According to optB88-vdW, AgAlSiSe₄ (No. 82) has a formation energy from the elements of -0.56 eV per atom.
At the DFT-PBEsol level, NiAgSn₂ (No. 11) shows an atomic volume of 18.6 Å³ per atom.
According to DFT-PBEsol, CsFe₂P₂ (No. 139) (at the lattice parameters of CsFe₂As₂) has a density of states within about 0.2 eV of the Fermi energy of 1.001 states/eV per atom, a spin polarization near the Fermi level of -20.28 %, an arithmetic mean of the Voigt and Reuss shear moduli of 22.76 GPa, a Young's modulus E in the Hill approximation of 54.61 GPa, a single-crystal elastic constant C11 of 59.47 GPa and a single-crystal elastic constant C12 of 5.55 GPa.
At the DFT-PBEsol level, Li2Ta2Se3S (P3m1) shows a lowest Γ-point phonon frequency excluding acoustic modes (imaginary reported as negative) of 41.02 1/cm, a mean clamped-ion dielectric constant of 12.40 and a n∞ (orientational average) of 3.521.
At the hybrid DFT (HSE06) level, Be₂Si₂SbAs₃ (No. 5) shows a theoretical smallest valence-to-conduction band gap at the same k-point of 1.405 eV and a median energy of optical excitations of 5.112 eV.
According to DFT (r2SCAN), MgBe2Zn2S5 (R3m) (-2% biaxial strain in the (10-10) plane) has a hole effective mass (harmonic mean over directions) of 0.572 m0, an energy relative to the unstrained structure of 7.367 meV atom⁻¹ and a mean in-plane stress σ∥ (positive = tensile) of -3.254 GPa.
At the r²SCAN+D3(BJ) level, C₂H₈FN₄O₄P (No. 9) (external pressure of 1.5 GPa) shows an atomic volume of 8.5 Å³ per atom. In the lab, C2H8FN4O4P (Cc) at ambient pressure shows a volume of 9.40 Å³/atom (120 K, diffraction).
At the MACE-MPA-0 (machine-learned potential) level, Eu₄Sn₃S₂Te₅ (No. 8) shows a formation energy from the elements of -1.16 eV per atom.
At the rVV10 level, C₁₈H₁₀Cl₂O₂S₂ (No. 2) shows a theoretical smallest valence-to-conduction band gap at the same k-point of 1.244 eV. Experiment gives C18H10Cl2O2S2 (P-1) an optical gap of 2.08 eV (295 K, optical spectroscopy).
At the HSE06+D3 level, C₁₀H₁₂O₈ (No. 2) shows a length of lattice vector a of 4.973 Å, a unit-cell edge length b of 7.238 Å, a cell parameter along the c axis of 8.590 Å, a mass density of 1.500 g cm⁻³, an average nearest-neighbor distance of 1.167 Å and a distance from carbon to the closest atom in its first coordination shell of 1.083 Å.
According to MACE-MPA-0 (machine-learned potential), BaNdV2O5 (P4/mmm) (remark: without LO-TO splitting) has an ω_max(Γ) of 417 1/cm.
According to MGGAC, LaCu₂AsP (No. 63) has a density of states within about 0.4 eV of the Fermi energy of 0.356 states/eV per atom.
According to DFT-PBEsol, Zr2HgAl (Cmmm) has an atomic volume of 19.6 Å³ per atom.
According to evGW@r²SCAN, Pb₂SnHf₃O₉ (No. 65) (at the lattice parameters of Pb₂SnTi₃O₉) has a theoretical smallest valence-to-conduction band gap at the same k-point of 2.736 eV and a median energy of optical excitations of 7.254 eV.
At the DFT (r2SCAN) level, Ba₂CN₂Cl₂ (No. 12) shows an elastic-constant Debye temperature TD of 211.8 K.
According to HISS+SOC, Y₄Pt₃Ga (No. 25) ((001)-plane biaxial strain: -2%) has a theoretical energy gap of 0.00 eV.
At the MACE-MPA-0 (machine-learned potential) level, LuBiH₂O₂S₂ (No. 6) shows a formation energy from the elements of -1.53 eV per atom.
At the DFT (LDA) level, CdZnSe₂ (No. 156) shows an atomic volume of 24.2 Å³ per atom.
According to AM05, L11 PtCu (No. 166) has a theoretical energy gap of 0.00 eV.
According to DFT-PBEsol, Cs2GeI4 (I4/mmm) has a K0 of 14 GPa.
At the BLYP level, AuAgIn₂ (No. 156) shows a density of states within about 0.2 eV of the Fermi energy of 0.392 states/eV per atom.
At the DFT (r2SCAN) level, FeNi₆Cu (No. 123) shows a density of states within about 0.2 eV of the Fermi energy of 0.766 states/eV per atom, a spin polarization near the Fermi level of -58.62 %, a largest atomic spin magnetic moment of 3.141 μ_B and an orbital moment m_orb of the most strongly magnetic element of 0.054 μ_B.
At the MACE-MPA-0 (machine-learned potential) level, AuPd₂SnBi (No. 156) (remark: without LO-TO splitting) shows an ω_max(Γ) of 160 1/cm.
At the revTPSS level, Rb3SbBr6 (Fm-3m) shows an atomic volume of 44.3 Å³ per atom.
According to DFT (r2SCAN), Cd₄MgO₅ (No. 160) (external pressure of 8 GPa) has a theoretical energy gap of 0.23 eV.
At the PBEsol+DMFT level, Fe2Au6Ni (C2/m) shows a maximum PM-phase persistent d-shell moment of 2.737 μ_B and a largest unscreened (instantaneous) d-shell local moment of 2.853 μ_B.
At the DFT (r2SCAN) level, Mg₂AuInS₄ (No. 121) ((001) plane strained biaxially by +3%, remaining dimensions unchanged) shows an electron effective mass m* of 0.19 m0.
According to SevenNet-l3i5 (machine-learned potential), Fe₄PdMn₄ (No. 139) has a single-crystal elastic constant C44 of 120.2 GPa, a VRH Poisson's ratio of 0.297, a polycrystalline longitudinal elastic wave velocity vl of 6.323 km/s, a polycrystalline transverse sound velocity of 3.400 km/s and an elastic-constant Debye temperature TD of 504.4 K.
At the revTPSS level, CuSn6Sb2 (P-62m) (remark: doubtful) shows a density of states within about 0.2 eV of the Fermi energy of 0.465 states/eV per atom.
At the DFT (r2SCAN) level, In₂Al₄As₅Sb (No. 156) ((0001)-plane biaxial strain: -0.5%) shows an atomic volume of 25.5 Å³ per atom.
At the HSEsol level, Pt₂NiCu₂Al₅ (No. 8) shows a theoretical energy gap of 0.00 eV.
According to hybrid DFT (HSE06), Ag2CuIn2 (I4/mmm) (remark: without LO-TO splitting) has an ω_max(Γ) of 160 1/cm.